Within optB88-vdW, tetragonal RhSn₂ in No. 140 is found to have an a of 6.494 angstrom and a cell length c of 5.784 angstrom. When it is measured, a = 6.41, c = 5.65 Å (CuAl2 type (C16)).

marcasite-type OsP₂ in No. 58 was studied in rev-vdW-DF2, where its a equals 5.124 angstrom, its b lattice parameter equals 5.927 angstrom and its cell length c equals 2.939 angstrom. As measured, it has a = 5.101, b = 5.902, c = 2.918 Å (diffraction, on the paper's own axes).

Within r²SCAN+D3, MnP-type PdGe in Pnma is found to have an a of 5.734 angstrom, a b lattice parameter of 3.547 angstrom and a cell length c of 6.237 angstrom. Measurements on it find a = 5.782, b = 3.481, c = 6.259 Å (diffraction, on the paper's own axes).

Within revPBE, LiCuVO4 in Imma (remark: it relaxed far from the starting structure) is found to have an a of 5.564 angstrom, a b lattice parameter of 5.619 angstrom and a cell length c of 11.448 angstrom. Experimentally, it has a = 5.662, c = 8.758 Å (orthorhombic, Imma setting, diffraction, on the paper's own axes).

Within r²SCAN+rVV10, ThSi2-type BaGe₂ is found to have an a of 4.761 angstrom and a cell length c of 14.657 angstrom. Experiment gives it a = 4.769, c = 14.737 Å (diffraction).

Within DFT-LDA, SrTa2O6 in Pnma is found to have an a of 10.945 angstrom, a b lattice parameter of 7.552 angstrom and a cell length c of 5.520 angstrom. Experiment gives it a = 11.013, b = 7.632, c = 5.621 Å (diffraction, on the paper's own axes).

TiOCl in Pmmn was studied in r²SCAN+U+rVV10, where its a equals 3.414 angstrom, its b lattice parameter equals 3.774 angstrom and its cell length c equals 7.973 angstrom. Measurements on TiOCl (Pmmn) find a = 3.789 Å (orthorhombic layered, 293 K, powder x-ray diffraction, on the paper's own axes).

B2 AlPd was studied in r²SCAN, where its a equals 3.052 angstrom. Experiment gives it a = 3.03 Å (B2, phase stable above 700 C).

orthorhombic Ba₃Ho₂P₄S₁₆ in No. 60 was studied in BEEF-vdW, where its a equals 19.490 angstrom, its b lattice parameter equals 10.450 angstrom and its cell length c equals 12.809 angstrom. As measured, it has a = 19.088, b = 10.248, c = 12.565 Å (293 K, diffraction, on the paper's own axes).

Within vdW-DF2, NaCl-type SY is found to have an a of 5.659 angstrom. Measurements on it find a = 5.466 Å.

D022 VPt3 in I4/mmm was studied in HSE, where its a equals 3.885 angstrom and its cell length c equals 7.886 angstrom. Experimentally, it has a = 3.86 Å (TiAl3 type (DO22)).

Within PBE0, tetragonal Hg₂Pt in No. 123 is found to have an a of 4.755 angstrom and a cell length c of 2.960 angstrom. When it is measured, a = 4.687, c = 2.913 Å (diffraction).

ErPdBi in F-43m was studied in HSE, where its a equals 6.629 angstrom. As measured, it has a = 6.595 Å (300 K, powder X-ray diffraction).

chalcopyrite CdSnAs2 in I-42d was studied in B3LYP, where its a equals 6.251 angstrom and its cell length c equals 12.237 angstrom. Experiment gives it a = 6.089, c = 11.925 Å (chalcopyrite, 298 K).

Within PBE+D3, orthorhombic Ag₂GeS₃ in No. 36 is found to have an a of 11.691 angstrom, a b lattice parameter of 6.968 angstrom and a cell length c of 6.460 angstrom. As measured, it has a = 11.79, b = 7.075, c = 6.342 Å (powder XRD refinement, on the paper's own axes).

double perovskite La₂MgO₆Ti was studied in MS2, where its a equals 5.535 angstrom, its b lattice parameter equals 5.566 angstrom, its cell length c equals 9.588 angstrom and its interaxial angle β equals 125.15 degrees. As measured, it has a = 5.564 Å (powder XRD, on the paper's own axes).

Within vdW-DF2, dwornikite (NiSO₄·H₂O) is found to have an a of 6.981 angstrom, a b lattice parameter of 7.760 angstrom, a cell length c of 7.584 angstrom and an interaxial angle β of 116.87 degrees. As measured, it has a = 6.829, b = 7.605, c = 7.463 Å (monoclinic kieserite type (alpha), single crystal, 293 K, C2/c setting, single-crystal XRD, on the paper's own axes).

Within revPBE, orthorhombic AlPd₂ in No. 62 is found to have an a of 5.506 angstrom, a b lattice parameter of 4.128 angstrom and a cell length c of 7.903 angstrom.

Within PBE+D3, LuFe2O4 in R-3m (remark: D3 may have made this false) is found to have an a of 3.412 angstrom and a cell length c of 25.140 angstrom. When LuFe2O4 (R-3m) is measured, a = 3.433, c = 25.227 Å (rhombohedral layered LuFe2O4, ceramic, hexagonal setting, X-ray diffraction).

orthorhombic ClCrO in No. 59 was studied in LAK, where its a equals 3.230 angstrom, its b lattice parameter equals 3.892 angstrom and its cell length c equals 7.755 angstrom. In the lab, it shows a = 3.179 Å (on the paper's own axes).

pyrite-type MnSe₂ was studied in BEEF-vdW, where its a equals 6.473 angstrom. Measurements on it find a = 6.43 Å (cubic).

K2Ce(PO4)2 in I41/amd was studied in HSE06+D3, where its a equals 6.786 angstrom and its cell length c equals 17.513 angstrom. Experiment gives it a = 7.032, c = 16.68 Å (diffraction).

cubic O₃Sc₂ in No. 206 was studied in r²SCAN0, where its a equals 9.797 angstrom. Experiment gives it a = 9.79 Å (D5_3 (bixbyite type)).

orthorhombic BiO₄Ta was studied in vdW-DF-cx, where its a equals 5.658 angstrom, its b lattice parameter equals 11.750 angstrom and its cell length c equals 4.973 angstrom. In experiments on it, a = 5.638, b = 11.773, c = 4.961 Å (diffraction, on the paper's own axes).